First-principles data

At the PBE level, tetragonal Fe$_2$As (P4/nmm) shows a mean density of states in a window of roughly ±0.2 eV centred on E$_F$ of 0.921 states/eV per atom, an electron spin polarization in an energy window around E$_F$ of -71.22 % and a maximum spin magnetic moment on a single atom of 2.499 μB. In experiments on it, the ordered moment is 2.05 μB (for Fe, 290 K, Fe II site).
According to PBEsol, BaSrNiWO6 (F-43m) has a maximum spin magnetic moment on a single atom of 1.579 μB.
According to vdW-DF-cx, a sheet of BiSbSe2Te (C2/m) (1 layer) has a hole conductivity effective mass (directional harmonic mean) of 0.470 m_0.
At the r2SCAN+SOC level, the (100) surface of InGaAlSb3 (Imm2) (8.9 Å film) (remark: doubtful: it includes the strain energy of another functional's geometry) shows a specific surface energy of 0.5 J m-2.
At the r2SCAN+D3(BJ)-ATM level, BaZrO$_3$(100) (I4/mcm) (6.0 Å thick film) shows a CBM depth below vacuum of 0.9 eV.
According to PBE+D3(BJ), Cu<sub>i</sub>[0] in tetragonal Ca2 Cl3 P1 Sn1 (P4/mmm) (28-atom supercell, elemental reference states) has an E$_f$ of 3.1 eV.
According to PBEsol, Ti$_5$NbN$_6$(100) (C2/m) (13.5 Å thick film) has a specific surface energy of 2.9 J m-2.
According to PBE, Na$_2$Li$_4$InSb(10$\bar{1}$0) (R$\bar{3}$m) (5.6 Å thick film) has a work function φ of 2.4 eV.
According to PBEsol, neutral tin on the germanium site (SnGe) in ordered Sn$_{0.25}$Si$_{0.25}$Ge$_{0.5}$ (P$\bar{4}$m2) (32-atom supercell, elemental reference states) has an E$_f$ of 0.3 eV.
At the PBE level, CdZn$_2$Te$_3$(11$\bar{2}$0) (P3m1) (8.9 Å thick film) shows an IP of 5.3 eV.
At the PBE+D3(BJ) level, a sheet of ReSSe (R3m) (2 layers) shows a cleavage energy of 0.7 J m-2.
At the LDA level, Ru4Co2CuNiAl4 (C2/m) shows a net spin moment of 0.2 μ_B/atom.
At the PBEsol level, FeCo3Si4 (R3) shows a maximum spin magnetic moment on a single atom of 0.368 μB.
At the PBEsol level, the (100) surface of Mn2Sb (P4/nmm) (7.7 Å film) (remark: not the ground state) shows a work function φ of 4.3 eV.
At the SevenNet-0 (machine-learned potential) level, a neutral vacant magnesium site (VMg) in ordered Mg$_{0.5}$Cd$_{0.5}$F$_2$ (Cmmm) (24-atom supercell at +1.5% (010) epitaxial strain ({110} in tetragonal indexing), pure-element chemical potentials) shows an E$_f$ of 11.5 eV.
According to LDA, InGaSe2 (P63mc) has a ΔH$_f$ of -0.5 eV/atom.
According to HSE06@PBE, the (110) surface of GeSiO4 (I41md) (4.3 Å film) has a computed smallest direct gap of 4.891 eV.
At the PBE+D3(BJ) level, a 2D form of CuSn$_3$O$_4$ shows a mean density of states in a window of roughly ±0.4 eV centred on E$_F$ of 0.226 states/eV per atom.
At the PBEsol level, the (110) surface of W2Ni (I4/mmm) (9.0 Å film) shows a mean density of states in a window of roughly ±0.2 eV centred on E$_F$ of 1.706 states/eV per atom.
According to PBEsol, SrAl$_2$Si$_2$ (P$\bar{3}$m1) has a lattice parameter a of 4.178 Å, a c of 7.327 Å, a mass density of 2.965 g/cm^3, a nearest-neighbor distance averaged over all atoms of 2.644 Å and a minimum nearest-neighbour distance of 2.521 Å. When it is measured, a = 4.19, c = 7.429 Å (trigonal CaAl2Si2-type, powder XRD).
According to MACE-MPA-0 (machine-learned potential), neutral germanium on the magnesium site (GeMg) (site 2 of 2) in ordered MgGe$_{0.5}$Si$_{0.5}$O$_3$ (R3) (40-atom supercell, elemental reference states) has an E$_f$ of 5.4 eV.
At the r2SCAN level, HfTiV2O8 (Cm) shows a maximum spin magnetic moment on a single atom of 0.713 μB.
At the PBEsol+D3(BJ)+SOC level, a 2D form of 1T-SnSe$_2$ (P$\bar{3}$m1) (1 monolayer) shows a computed smallest direct gap of 1.065 eV. In experiments on bulk SnSe2 (CdI2 type (C6), P-3m1), the smallest direct gap is 1.62 eV (direct transition, optical absorption).
According to PBE, NaBiSSe(11$\bar{2}$0) (R3m) (6.1 Å thick film) has a CBM depth below vacuum of 3.9 eV.